Computed values

SevenNet-0 (machine-learned potential) predicts that RuSbP (#31) has a bulk elastic modulus of 115 GPa.
DFT-LDA predicts that a (0001) slab of ScPt$_{2}$Zn$_{2}$Ga$_{2}$ (#166) (13.8 Å slab) has a DOS within ~0.2 eV of E$_{F}$ of 0.484 states/eV per atom.
BEEF-vdW gives Au substituting for Ir in CrIr3 (Pm-3m) (1 in 24) (remark: doubtful) a total spin magnetic moment of the cell of 10.93 μB.
r²SCAN predicts that a (10-10) slab of Ti$_{3}$Pd$_{4}$In$_{2}$ (#164) (7.7 Å slab) has a net spin moment of 0.21 μB per atom.
BEEF-vdW predicts that Ta$_{3}$MoW$_{4}$B$_{4}$ (#38) (remark: doubtful: it includes the strain energy of another functional's geometry) has a formation energy referenced to the P4/mbm phases of TaWB and MoWB of -5.949 meV per atom.
TM gives La$_{2}$Pt$_{3}$Sn (#194) a DOS within ~0.4 eV of E$_{F}$ of 0.707 states/eV per atom.
GGA-PBEsol predicts that a Re-for-Mn substitution in Ti$_{2}$MnIr$_{2}$CoAl$_{2}$ (#115) (site fraction 1/4) has an energy of substitution of 0.40 eV.
GGA-PBEsol predicts that Pd4Cu3As (I4/mmm) has a DOS within ~0.4 eV of E$_{F}$ of 0.428 states/eV per atom.
r²SCAN gives a neutral missing P atom (site 2 of 3) in ordered InP$_{0.375}$Sb$_{0.625}$ (#160) (48 atoms per supercell) a theoretical energy gap between occupied and unoccupied states of 0.000 eV.
GGA-PBEsol gives BeCd$_{4}$SeS$_{4}$ (#1) a theoretical bandgap energy of 1.34 eV.
DFT-LDA predicts that LaCuGa$_{3}$ (#42) has a DOS within ~0.4 eV of E$_{F}$ of 0.300 states/eV per atom.
r²SCAN gives a (11-20) slab of delta-Al$_{3}$Ni$_{2}$ (#164) (6.0 Å slab) a mean nearest-neighbor separation of 2.398 Å, an extent of the slab's atomic coordinates along the surface normal of 4.068 Å and a separation of the closest pair of atoms of 2.340 Å.
r²SCAN predicts that a (10-10) slab of Ca$_{3}$Pd$_{2}$Ga$_{3}$Ge (#189) (12.6 Å slab) has a WF of 2.80 eV.
r²SCAN predicts that ScPd$_{2}$In$_{2}$ (#164) has a formation energy of -0.75 eV atom⁻¹.
r2SCAN+rVV10 predicts that Zr$_{4}$MoGe$_{3}$ (#140) has a formation energy of -0.79 eV atom⁻¹.
GGA-PBEsol gives MgTa$_{4}$Rh$_{5}$ (#123) a softest optical mode frequency at q = 0 (negative if unstable) of 46.07 cm^-1.
GGA-PBEsol predicts that C15 NbCr2 (Fd-3m) has a formation energy of -0.03 eV atom⁻¹. Measurements on NbCr2 (Fd-3m) find a formation enthalpy of -5 kcal/mol (298 K).
HSE gives Cu substituting for Cd (site 3 of 4) in MgCd4Zn3S8 (Cm) (12.5% Cu) a theoretical max. energy gap near E$_{F}$ of 2.285 eV and a theoretical energy gap between occupied and unoccupied states of 0.000 eV.
vdW-DF-cx predicts that a neutral missing Cr atom (site 3 of 3) in CsCr$_{5}$S$_{8}$ (#12) (relative to the pure elements, supercell of 28 atoms) (remark: not the ground state; doubtful: it includes the strain energy of another functional's geometry) has an E$_{f}$ of 2.72 eV.
r2SCAN+SOC gives a neutral native Ba interstitial in Ba$_{2}$Zn$_{3}$Ga$_{4}$Sn (#115) (relative to the pure elements, supercell of 30 atoms) (remark: doubtful: it includes the strain energy of another functional's geometry) an E$_{f}$ of 2.62 eV.
HSEsol gives a (10-11) slab of ruthenium (10.2 Å slab) a theoretical bandgap energy of 0.00 eV. When bulk Ru (hexagonal, P63/mmc) is measured, the band gap is 0 eV (a metal, no gap).
HSE12s gives P substituting for S in NaCNS (Pnma) (1 in 8) a theoretical max. energy gap near E$_{F}$ of 2.809 eV, a theoretical energy gap between occupied and unoccupied states of 1.502 eV, a total spin magnetic moment of the cell of 1 μB and a maximum atom-resolved spin moment of 0.204 μB.
r²SCAN gives a Pb-for-Al substitution (site 2 of 3) in GaAl$_{2}$P$_{3}$ (#25) (site fraction 1/8) a theoretical max. energy gap near E$_{F}$ of 0.877 eV and a theoretical energy gap between occupied and unoccupied states of 0.000 eV.
r²SCAN predicts that B$_{5}$N$_{4}$P (#82) (remark: doubtful) has an average electron effective mass of 0.36 mₑ.
GGA-PBEsol gives Cd substituting for Zn in W2Ir3Zn (P4/mmm) (1 in 4) a DOS within ~0.4 eV of E$_{F}$ of 0.492 states/eV per atom.
r²SCAN gives CsBr3 (Pnma) a formation energy of -1.24 eV atom⁻¹. In experiments on it, the formation enthalpy is -432.6 kJ/mol (298.15 K, National Bureau of Standards evaluation of measurements).
vdW-DF-cx predicts that the (11-20) surface of CuInSn (R-3m) (8.9 Å film) has a theoretical bandgap energy of 0.00 eV.
MACE-MPA-0 (machine-learned potential) predicts that BaPt$_{2}$Zn$_{4}$ (#136) has a bulk elastic modulus of 74 GPa.
DFT-LDA predicts that a neutral native As interstitial in Sr$_{5}$Si$_{2}$As (#140) (relative to the pure elements, supercell of 32 atoms) (remark: doubtful: it includes the strain energy of another functional's geometry) has an E$_{f}$ of -1.15 eV.
r2SCAN+SOC predicts that an I-for-Te substitution (site 2 of 2) in Nb$_{2}$Te (#12) (site fraction 1/12) has a DOS within ~0.4 eV of E$_{F}$ of 0.583 states/eV per atom.
r2SCAN+rVV10 gives the (101) surface of Sc2Ge (P4/nmm) (10.6 Å film) a theoretical bandgap energy of 0.00 eV.
GGA-PBEsol predicts that In substituting for Ga (site 2 of 3) in Ga5AlSb6 (Pmm2) (1 in 10) has an energy of substitution of 0.19 eV.